Computed values

compound & space group & method & result & lab value \\
\hline
trimagnesium diphosphide (Mg$_{3}$P$_{2}$) & #164 & PW91 & θ$_{D}$ from elastic constants 432.2 K & - \\
bcc Fe & Im-3m & PBEsol & θ$_{D}$ from elastic constants 526.2 K & Debye temperature 453 K (calorimetric, fitted to heat capacity curve) \\
InGa3Al2P6 & Cm & PET-OMAD-S (machine-learned potential) & θ$_{D}$ from elastic constants 394.2 K & - \\
rock-salt aluminum monophosphide & #225 & GFN1-xTB (tight binding) & θ$_{D}$ from elastic constants 486.0 K & AlP (F-43m): Debye temperature 687 K (300 K) \\
In2GaP3 & P3m1 & PBE & θ$_{D}$ from elastic constants 322.1 K & - \\
Ga2AlP2Sb & P3m1 & r2SCAN & θ$_{D}$ from elastic constants 383.5 K & - \\
Al3Sb2As & P3m1 & PBE & θ$_{D}$ from elastic constants 306.5 K; hole effective mass m$_{h}$* harmonically averaged over directions 0.173 m_e & - \\
Pb$_{2}$HfTiO$_{6}$ & #99 & PBE & θ$_{D}$ from elastic constants 297.5 K & - \\
aluminium nitride (AlN) & #194 & PET-OMat-S+D3(BJ) (machine-learned potential) & θ$_{D}$ from elastic constants 1107 K & AlN (P63mc): Debye temperature 988 K (300 K) \\
MgLi$_{2}$SiS$_{4}$ & #31 & PBE & θ$_{D}$ from elastic constants 369.5 K & - \\
L12 titanium trialuminide & #221 & MACE-MPA-0 (machine-learned potential) & θ$_{D}$ from elastic constants 582.3 K & TiAl3 (I4/mmm): Debye temperature 681 K (single crystal, 295 K, from elastic constants, ultrasonic velocities) \\
Si$_{4}$GeSn$_{3}$ & #8 & PET-MAD-S 1.6 (machine-learned potential) & θ$_{D}$ from elastic constants 315.7 K & - \\
NiAg$_{4}$ & #12 & EAM (force field) & θ$_{D}$ from elastic constants 251.8 K & - \\
marcasite-type RuP2 & Pnnm & PBE & θ$_{D}$ from elastic constants 638.8 K & - \\
InAl$_{2}$P$_{3}$ & #156 & PBEsol & θ$_{D}$ from elastic constants 414.8 K & - \\
B1 lead monotelluride & - & PBEsol & θ$_{D}$ from elastic constants 185.9 K & Debye temperature 129 K (from fit of thermal expansion V(T), neutron powder diffraction) \\